Calculated properties

* trigonal ordered CdI1.75Cl0.25 (P3m1, #156): r2SCAN+rVV10 calculated bandgap 2.57 eV
* rhombohedral Fe3ZnN (R-3m, #166): r2SCAN meta-GGA calculated bandgap 0.00 eV
* VTcCl5F (P1): r2SCAN+U calculated bandgap 0.73 eV
* monoclinic ordered ZrSe2.25S0.75 (Pm, #6): HSE06 hybrid DFT calculated bandgap 1.28 eV
* cubic ordered Ba0.25Sr0.75S (Pm-3m, #221): r2SCANh calculated bandgap 3.34 eV
* orthorhombic ScNiP (Pnma, #62): DFT (PBE) calculated bandgap 0.00 eV
* hexagonal Zr6OsAs2 (P-62m, #189): r2SCAN meta-GGA calculated bandgap 0.00 eV
* monoclinic LiCaC2N (Cm, #8): HSE06 hybrid DFT calculated bandgap 3.22 eV
* RaIBr (P-62m): HSE06 hybrid DFT calculated bandgap 4.58 eV
* orthorhombic Rb5NaSe3 (Imm2, #44): HSE06 hybrid DFT calculated bandgap 2.69 eV
* YbAgBi (P63mc): HSE06 hybrid DFT calculated bandgap 0.00 eV
* rhombohedral W8Os2C7 (R-3m, #166): r2SCAN meta-GGA calculated bandgap 0.00 eV
* tetragonal K2PtI4 (P4/mmm, #123): HSE06 hybrid DFT calculated bandgap 2.16 eV
* monoclinic Li2BeGeO4 (Pc, #7): r2SCAN meta-GGA calculated bandgap 5.46 eV
* Hf2Ti2SbAs (I4mm): r2SCAN meta-GGA calculated bandgap 0.00 eV
* cubic La3Pd3Bi4 (I-43d, #220): HSE06 hybrid DFT calculated bandgap 0.00 eV
* triclinic RbAlTe2O8 (P-1, #2): r2SCAN meta-GGA calculated bandgap 2.47 eV
* trigonal Lu3CN (P3m1, #156): HSE06 hybrid DFT calculated bandgap 0.00 eV
* dolomite-type SrSn(BO3)2 (R-3): DD-r2SCANH with spin-orbit coupling calculated bandgap 7.73 eV
* monoclinic NaIn5Se5S3 (Cm, #8): r2SCAN+rVV10 calculated bandgap 1.17 eV
* monoclinic LiCaMgSiN3 (C2/m, #12): HSE06 hybrid DFT calculated bandgap 4.19 eV; vs observed: LiCaMgSiN3 (C2/m): band gap = 4.6 eV (powder, doped, UV/vis reflectance edge)
* cubic ZnWO4 (F-43m, #216): HSE06 hybrid DFT calculated bandgap 6.67 eV
* orthorhombic CaTaO3 (Pnma, #62): r2SCAN meta-GGA calculated bandgap 0.00 eV
* orthorhombic NbFeSi (Pnma, #62): r2SCAN meta-GGA calculated bandgap 0.00 eV
* CaLaSbBr2 (P21/m): DFT (PBE) calculated bandgap 1.14 eV
* orthorhombic Cs2Mg3SiAs4 (C222, #21): HSE06 hybrid DFT calculated bandgap 1.75 eV
* monoclinic NaH2BS3O12 (C2, #5): DD-r2SCANH calculated bandgap 11.65 eV
* chalcopyrite CuAlS2: an optimally tuned hybrid with spin-orbit coupling calculated bandgap 3.56 eV; vs observed: band gap = 3.49 eV (chalcopyrite, direct)
* hexagonal BaH2 (P6_3/mmc, #194): r2SCAN+rVV10 calculated bandgap 2.30 eV
* AgMoF8 (I-4m2): HSE06 hybrid DFT calculated bandgap 2.73 eV
* AgMo3Te3 (P63/m): HSE06 hybrid DFT calculated bandgap 0.00 eV
* monoclinic K2Hg2PtCl8 (C2/m, #12): HSE06 hybrid DFT calculated bandgap 3.22 eV